DFT results

crystal & symmetry & case & theory & remark & result & observed \\
\hline
BiSbS$_{3}$ & - & 2D slab & PBEsol+D3(BJ) & doubtful: it includes the strain energy of another functional's geometry & formation energy per atom -0.33 eV per atom & - \\
AlSb (aluminium antimonide) & F$\bar{4}$3m & neutral aluminum-on-antimony antisite, 32-atom cell & r2SCAN+D4 & - & calculated widest DOS gap near the Fermi level E$_{F}$ 1.173 eV; calculated highest occupied to lowest unoccupied eigenvalue gap 0.000 eV & undoped AlSb (F-43m): band gap = 1.6 eV \\
MnP-type nickel monosilicide(100) slab & - & 10.2 Å film & PBE & - & N(E) within ~0.2 eV of E$_{F}$ 0.410 states/eV per atom & - \\
CeFeSi(100) slab & P4/nmm & 8.0 Å film & PBEsol & doubtful: the average over energy may be far from the value at the Fermi level itself, and can even change the other way & N(E) within ~0.2 eV of E$_{F}$ 1.259 states/eV per atom & - \\
Cs$_{4}$SnGeI$_{7}$Cl$_{5}$ & P1 & - & r2SCAN & - & formation energy per atom -1.38 eV per atom & - \\
Ga$_{2}$TeSe & P3m1 & 2D slab, 1 layer & HSE06@PBE & - & calculated lowest direct band-gap energy E$_{dir}$ 1.919 eV & GaTe0.5Se0.5 (alloy, monoclinic, C2/m): band gap = 1.8 eV (nanostructure, photoluminescence) \\
In$_{3}$GaO$_{6}$ & R3 & neutral missing indium atom (site 2 of 3), 40-atom cell & PBE & - & mean radial shift ⟨Δr⟩ of the defect's first neighbours (negative if inward) 0.181 Å; largest host-atom relaxation distance 0.364 Å & - \\
TiMoSi$_{2}$(100) slab & Imm2 & 4.6 Å film & PBEsol & - & mean nearest-neighbour (NN) spacing 2.505 Å; geometric slab thickness excluding atomic radii 3.045 Å; minimum distance between any two atoms 2.468 Å & - \\
ZrWC$_{2}$ & P$\bar{6}$m2 & hafnium substitutional on zirconium, 25% Hf & PBEsol & - & N(E) within ~0.4 eV of E$_{F}$ 0.577 states/eV per atom & - \\
Ti$_{3}$F$_{6}$Br$_{2}$Cl$_{4}$ & C2/m & - & r2SCAN+D3(BJ)-ATM & doubtful: the cell and its end members may not have kept one structure & mixing energy relative to TiF$_{2}$Cl$_{2}$ and TiF$_{2}$Br$_{2}$ in the Cmmm structure -0.021 meV/atom & - \\
Ba$_{3}$Cd$_{2}$Sb$_{4}$(010) slab & C2/m & 4.9 Å film & PBE & - & mean nearest-neighbour (NN) spacing 3.040 Å; geometric slab thickness excluding atomic radii 2.880 Å; minimum distance between any two atoms 2.831 Å & - \\
ZrO$_{2}$ (zirconium(IV) oxide) & - & (100)-oriented film, about 8 Å thick, with S for the outermost O & LDA & - & conduction band minimum below the vacuum level 5.49 eV & - \\
HfZrO4 & Pban & - & PBEsol & - & low-frequency dielectric constant 58.6 & Hf0.5Zr0.5O2 (alloy, mixed orthorhombic/tetragonal): static permittivity = 61 (298 K, 10 nm ALD film, oxygen-deficient (0.1 s ozone dose), 1 kHz, zero bias, small-signal capacitance) \\
PbSnBr$_{6}$ & R3 & 2D slab, 1 layer & PBE+D3(BJ) & - & mean nearest-neighbour (NN) spacing 2.693 Å; z$_{max}$ − z$_{min}$ of the atomic positions 3.123 Å; lattice constant a 7.196 Å & - \\
SrGa2 & P6/mmm & neutral Sr vacancy, 24-atom cell, Sr-rich & SevenNet-0 (machine-learned potential) & - & defect formation enthalpy ΔH$_{f}$ 2.29 eV & - \\
β-bismuth orthoarsenate(001) slab & - & 5.9 Å film & RPBE & doubtful: it includes the strain energy of another functional's geometry & surface energy γ 0.25 J m-2 & - \\
Ge (germanium) & P$\bar{3}$m1 & substitutional silicon dopant, under -2% of biaxial strain in the (0001) plane, 1 in 36 & rev-vdW-DF2 & doubtful: it includes the strain energy of another functional's geometry & substitutional energy 0.06 eV & - \\
NbOI$_{2}$ (niobium oxydiiodide) & C2 & 2D slab, 1 layer & r2SCAN+rVV10 & - & conduction band minimum below the vacuum level 4.38 eV & - \\
HfTiN2 & P3m1 & O substituting for N (site 4 of 6), 16.7% O & PBE & - & N(E) within ~0.4 eV of E$_{F}$ 0.382 states/eV per atom & - \\
InAl3O6 & R3 & Sn substituting for In, 1 in 4 & PBEsol & - & calculated widest DOS gap near the Fermi level E$_{F}$ 2.785 eV; calculated highest occupied to lowest unoccupied eigenvalue gap 0.000 eV & - \\
MgCdS$_{2}$(11$\bar{2}$0) slab & P3m1 & 10.2 Å film & r2SCAN & - & conduction band minimum below the vacuum level 3.61 eV & - \\
zinc-blende cadmium monosulfide(110) slab & F$\bar{4}$3m & 16.7 Å film & Stillinger-Weber (force field) & - & surface energy γ 0.92 J m-2 & - \\
Ge$_{2}$BiSbTe$_{2}$Se$_{3}$ & Cm & - & r2SCAN & doubtful: it includes the strain energy of another functional's geometry & formation energy per atom -0.15 eV per atom & - \\
GaAlBi$_{2}$(11$\bar{2}$0) slab & P3m1 & 11.2 Å film & PBEsol & - & surface energy γ 0.38 J m-2 & - \\